Computed values

hexagonal LaRhAs in No. 194 was studied in r2SCAN, where its formation energy equals -1.26 eV per atom. Within PBE, monoclinic Ba2LuUO6 in No. 14 is found to have a largest atomic moment of 0.85 μB, a magnetisation of 0.07 T and a lead of parallel spins over the best other order of 0.0 meV per magnetic atom. rhombohedral CaNiO2 in No. 166 was studied in r2SCAN+U, where its density equals 4.88 g/cm³ and its energy above competing phases equals 57 meV/atom. FeMoO4 in I41md was studied in r2SCAN+U, where its largest atomic moment equals 3.92 μB, its magnetisation equals 0.00 T and its lead of parallel spins over the best other order equals -23 meV per magnetic atom. Within r2SCAN+rVV10, tetragonal Rb2CaPbBr6 in No. 83 is found to have a formation energy of -1.81 eV per atom. monoclinic P2OSF4 in No. 11 was studied in r2SCAN+rVV10, where its density equals 2.34 g/cm³, its energy above competing phases equals 86 meV/atom and its cohesive energy equals 4.13 eV/atom. Within r2SCAN, tetragonal Mg7Ni2O10 in No. 123 is found to have a formation energy of -2.39 eV per atom. Within r2SCAN0, Na2CaBe2F8 in C2/c is found to have a theoretical least direct gap of 11.10 eV, a density of 2.80 g/cm³ and an energy above competing phases of 9 meV/atom. Within r2SCAN, cubic Sr4CuFe3O12 in No. 229 is found to have a net magnetic moment of 0.47 μB per atom. tetragonal FeAl in No. 139 was studied in r2SCAN, where its volume equals 12.9 Å³ per atom. In the lab, FeAl (Pm-3m) shows a volume of 12.32 Å³/atom (diffraction). Within PBE, orthorhombic Li2CuO2 in No. 71 is found to have a formation energy of -1.39 eV per atom. Measurements on Li2CuO2 (Immm) find a formation enthalpy of -778.2 kJ/mol (powder, 298 K, oxide melt drop solution calorimetry). rhombohedral LiYTeS in No. 160 was studied in HSE06, where its theoretical band gap equals 1.75 eV. Within r2SCAN, monoclinic MgIO4(IO3) in No. 5 is found to have a formation energy of -0.77 eV per atom. Mg2IrH5 in Cmcm was studied in G0W0 with the Wannier-Mott model (from r2SCAN), where its energy of the lowest direct exciton by G0W0 and the Bethe-Salpeter equation equals 1.48 eV. Within PBE, orthorhombic CsAlCr2Se4 in No. 22 is found to have a theoretical least direct gap of 1.18 eV. FeRuF6 in P321 was studied in r2SCAN+rVV10, where its net magnetic moment equals 0.00 μB per atom. perovskite RbMnF3 in Pm-3m was studied in r2SCANh, where its theoretical least direct gap equals 5.06 eV and its density equals 4.36 g/cm³. In the lab, it shows a density of 4.356 g/cm³ (single crystal). tetragonal BaLa2FeS5 in No. 140 was studied in r2SCAN, where its volume equals 24.1 Å³ per atom. Within PBE, orthorhombic YWC2 in No. 62 is found to have a net magnetic moment of 0.00 μB per atom. orthorhombic La2MgO4 in No. 64 was studied in HSE06, where its theoretical band gap equals 4.67 eV. TiGe2 in I4/mmm was studied in r2SCAN, where its formation energy equals -0.21 eV per atom. Within HSE06, trigonal SrMg5Bi4 in No. 164 is found to have a theoretical least direct gap of 0.67 eV. tetragonal CsMnCl4 in No. 127 (double counting: following, kelvin: 600) was studied in PBEsol+DMFT at 600 K, where its magnetic ions' share of the states at the poorer edge of the gap by DMFT, taken as 0 if there is no gap or a wide band sets it equals 48 %. Th2HfO6 in P-3m1 was studied in r2SCAN, where its theoretical band gap equals 4.20 eV. Within r2SCANh, rhombohedral AgFe(CO3)2 in No. 148 is found to have a largest atomic moment of 4.04 μB, a magnetisation of 0.00 T and a lead of parallel spins over the best other order of -17 meV per magnetic atom. Within r2SCAN+rVV10, monoclinic ScTi3N5 in No. 8 is found to have a density of 4.24 g/cm³ and a cohesive energy of 6.56 eV/atom. TlBO3 in Pnma was studied in r2SCANh, where its net magnetic moment equals 0.00 μB per atom. Within PBE, tetragonal Na5CuO2S in No. 123 is found to have a volume of 19.1 Å³ per atom. When Na5CuO2S (P4/mmm) is measured, the volume is 18.84 Å³/atom (diffraction). Within r2SCAN, rhombohedral NaEuS2 in No. 166 (remark: the magnetic order is undecided) is found to have a net magnetic moment of 1.50 μB per atom. Within PBE, tetragonal ScFeC in No. 131 is found to have a volume of 13.1 Å³ per atom. Within r2SCAN, monoclinic CoPd2Se4 in No. 12 (remark: the magnetic order is undecided) is found to have a largest atomic moment of 1.07 μB, a magnetisation of 0.08 T, a size of the spin polarisation at Fermi level of 11 % and a lead of parallel spins over the best other order of 3 meV per magnetic atom. LuIr2Si in R-3m was studied in PBE, where its formation energy equals -0.95 eV per atom.